At the PBE level, ordered NbAs₀.₅P₀.₅ (Imm2) shows a shear modulus (Hill average) of 100.3 GPa and a Young's modulus (Hill average) of 252.5 GPa.

According to PBE+D3(BJ), InGaSeTe (P-6m2) has a shear modulus (Hill average) of 14.65 GPa, a Young's modulus (Hill average) of 37.29 GPa, an elastic constant C11 of 63.21 GPa, an elastic constant C12 of 19.02 GPa, an elastic constant C13 of 13.38 GPa and an elastic constant C33 of 37.67 GPa.

According to SevenNet-l3i5 (machine-learned potential), Zr₂NTe (Pmm2) has a shear modulus (Hill average) of 29.38 GPa, a Young's modulus (Hill average) of 81.76 GPa, a Poisson's ratio (Hill average) of 0.392, a longitudinal speed of sound in a polycrystal of 4.785 km/s, a transverse speed of sound in a polycrystal of 2.021 km/s and an elastic Debye temperature of 256.3 K.

At the SevenNet-l3i5 (machine-learned potential) level, Ba2SnPbO6 (P4/mmm) shows a shear modulus (Hill average) of 71.58 GPa, a Young's modulus (Hill average) of 178.0 GPa, a Poisson's ratio (Hill average) of 0.244, a longitudinal speed of sound in a polycrystal of 5.343 km/s, a transverse speed of sound in a polycrystal of 3.111 km/s and an elastic Debye temperature of 410.9 K.

According to PET-OMat-S (machine-learned potential), TiMoN₂ (P-6m2) has a shear modulus (Hill average) of 158.7 GPa, a Young's modulus (Hill average) of 403.2 GPa, an elastic constant C11 of 510.0 GPa, an elastic constant C12 of 182.3 GPa, an elastic constant C13 of 173.2 GPa and an elastic constant C33 of 559.5 GPa.

According to SevenNet-0 (machine-learned potential), chalcopyrite magnesium silicon phosphide (I-42d) has a shear modulus (Hill average) of 25.44 GPa, a Young's modulus (Hill average) of 68.11 GPa, an elastic constant C11 of 105.9 GPa, an elastic constant C12 of 61.55 GPa, an elastic constant C13 of 57.55 GPa and an elastic constant C33 of 78.33 GPa.

According to GFN1-xTB (tight binding), ordered Si₀.₅Sn₀.₅ (P-6m2) has a shear modulus (Hill average) of 23.43 GPa, a Young's modulus (Hill average) of 63.19 GPa, an elastic constant C11 of 104.0 GPa, an elastic constant C12 of 53.21 GPa, an elastic constant C13 of 50.21 GPa and an elastic constant C33 of 109.8 GPa.

According to r2SCAN, MgO (F-43m) has a shear modulus (Hill average) of 51.36 GPa, a Young's modulus (Hill average) of 136.1 GPa, an elastic constant C11 of 159.2 GPa, an elastic constant C12 of 114.5 GPa and an elastic constant C44 of 88.73 GPa. In experiments on MgO (Fm-3m), the shear modulus is 131 GPa. In experiments on MgO (phase not stated), the Young's modulus is 310 GPa (single crystal, 298 K, whisker, along whisker axis).

According to PET-OMat-S (machine-learned potential), BiVO4 (Cmmm) has a shear modulus (Hill average) of 56.55 GPa and a Young's modulus (Hill average) of 150.3 GPa.

At the SevenNet-l3i5 (machine-learned potential) level, ordered Sn₀.₅Si₀.₅O₂ (F-43m) shows a shear modulus (Hill average) of 21.03 GPa, a Young's modulus (Hill average) of 58.89 GPa, an elastic constant C11 of 112.9 GPa, an elastic constant C12 of 91.05 GPa, an elastic constant C44 of 32.55 GPa and a Poisson's ratio (Hill average) of 0.400.

At the PET-MAD-S 1.6 (machine-learned potential) level, In₅GaP₅Sb (P3m1) shows a shear modulus (Hill average) of 28.58 GPa, a Young's modulus (Hill average) of 74.26 GPa, an elastic constant C11 of 98.92 GPa, an elastic constant C12 of 44.87 GPa, an elastic constant C13 of 34.68 GPa and an elastic constant C33 of 129.5 GPa.

According to PET-MAD-S 1.6 (machine-learned potential), zirconium silicate (ZrSiO₄) (Cmmm) has a shear modulus (Hill average) of 136.0 GPa and a Young's modulus (Hill average) of 345.6 GPa. When ZrSiO4 (zircon, I41/amd) is measured, the shear modulus is 109 GPa (single crystal, 298 K, isotropic average, nonmetamict) and the Young's modulus is 230 GPa (298 K, approximate).

According to SevenNet-l3i5 (machine-learned potential), CoNi₃Ge₂Si₂ (Pm) has a shear modulus (Hill average) of 45.43 GPa and a Young's modulus (Hill average) of 124.5 GPa.

According to MACE-MPA-0+D3(BJ) (machine-learned potential), ScAlO3 (P63/mmc) has a shear modulus (Hill average) of 105.0 GPa, a Young's modulus (Hill average) of 268.0 GPa, an elastic constant C11 of 325.8 GPa, an elastic constant C12 of 148.8 GPa, an elastic constant C13 of 141.5 GPa and an elastic constant C33 of 284.1 GPa. Experiment gives ScAlO3 (perovskite, Pnma) a shear modulus of 140 GPa (isotropic aggregate value).

According to PET-OMat-S (machine-learned potential), Ni3AgAl4 (Cmmm) has a shear modulus (Hill average) of 58.46 GPa and a Young's modulus (Hill average) of 154.1 GPa.

According to SevenNet-l3i5 (machine-learned potential), Al₂CTe (R3m) has a shear modulus (Hill average) of 27.07 GPa, a Young's modulus (Hill average) of 71.50 GPa, an elastic constant C11 of 140.2 GPa, an elastic constant C12 of 59.53 GPa, an elastic constant C13 of 24.17 GPa and an elastic constant C33 of 113.0 GPa.

According to GFN1-xTB (tight binding), In₆AlP₅As₂ (R3m) has a shear modulus (Hill average) of 21.27 GPa, a Young's modulus (Hill average) of 57.37 GPa, an elastic constant C11 of 93.09 GPa, an elastic constant C12 of 50.95 GPa, an elastic constant C13 of 43.41 GPa and an elastic constant C33 of 107.0 GPa.

At the MACE-MPA-0 (machine-learned potential) level, AuAgHg₂ (Pmm2) shows a shear modulus (Hill average) of 9.69 GPa, a Young's modulus (Hill average) of 27.80 GPa, a Poisson's ratio (Hill average) of 0.435, a longitudinal speed of sound in a polycrystal of 2.412 km/s, a transverse speed of sound in a polycrystal of 0.818 km/s and an elastic Debye temperature of 101.6 K.

According to PET-OMat-S+D3(BJ) (machine-learned potential), ordered Sc₀.₄In₀.₄Al₀.₂N (Cm) has a shear modulus (Hill average) of 118.8 GPa, a Young's modulus (Hill average) of 296.5 GPa, a Poisson's ratio (Hill average) of 0.248, a longitudinal speed of sound in a polycrystal of 7.591 km/s, a transverse speed of sound in a polycrystal of 4.392 km/s and an elastic Debye temperature of 648.0 K.

At the GFN1-xTB (tight binding) level, gallium arsenide (GaAs) shows a shear modulus (Hill average) of 29.78 GPa, a Young's modulus (Hill average) of 75.84 GPa, an elastic constant C11 of 83.79 GPa, an elastic constant C12 of 41.77 GPa, an elastic constant C44 of 37.62 GPa and a Poisson's ratio (Hill average) of 0.273. As measured, GaAs (F-43m) has a shear modulus of 46.6 GPa, a Young's modulus of 117 GPa, a C11 of 118.8 GPa (single crystal, 298 K, adiabatic), a C12 of 53.8 GPa (cubic, single crystal), a C44 of 59.4 GPa (zinc blende) and a Poisson's ratio of 0.24.

At the SevenNet-l3i5 (machine-learned potential) level, K₂CuAsCl₆ (Fm-3m) shows a shear modulus (Hill average) of 5.74 GPa, a Young's modulus (Hill average) of 16.26 GPa, an elastic constant C11 of 34.42 GPa, an elastic constant C12 of 31.44 GPa, an elastic constant C44 of 12.87 GPa and a Poisson's ratio (Hill average) of 0.416.

According to SevenNet-0 (machine-learned potential), V₆CN₂ (P312) has a shear modulus (Hill average) of 73.20 GPa, a Young's modulus (Hill average) of 198.9 GPa, an elastic constant C11 of 318.6 GPa, an elastic constant C12 of 181.8 GPa, an elastic constant C13 of 196.9 GPa and an elastic constant C33 of 317.2 GPa.

According to PBE+D3(BJ), indium monosulfide (InS) (R3m) (using the InSe cell parameters) has a shear modulus (Hill average) of 10.25 GPa, a Young's modulus (Hill average) of 23.53 GPa, an elastic constant C11 of 55.47 GPa, an elastic constant C12 of 11.66 GPa and an elastic constant C13 of 2.19 GPa.

According to PET-OMat-S (machine-learned potential), PbSi₅C₅Sn (P3) has a shear modulus (Hill average) of 102.2 GPa, a Young's modulus (Hill average) of 247.1 GPa, an elastic constant C11 of 286.3 GPa, an elastic constant C12 of 79.44 GPa, an elastic constant C13 of 55.16 GPa and an elastic constant C33 of 321.0 GPa.